Calculated properties

crystal	symmetry	system	method	result	experiment
β-BiI	C2/m	under uniaxial strain of +0.5% in the [100] direction	PBE+D3(BJ)	electron effective mass 0.16 mₑ	BiI (C2/m): electron mass = 0.15 m_e (2.6e+18 carriers per cm³, in the basal plane, Shubnikov-de Haas cyclotron mass)
InNaO	P4/mmm	+1.5% biaxial strain in the (001) plane	CHGNet 0.3.0 (machine-learned potential)	cell volume per atom 18 Å^3/atom	-
Ce3O8Ti	C2/m	-	MACE-MPA-0+D3(BJ) (machine-learned potential)	cell volume per atom 12 Å^3/atom	-
gray selenium (Se)	-	-	optB86b-vdW	calculated E_gap 0.5 eV	band gap = 1.8 eV (hexagonal selenium, quoted experimental value)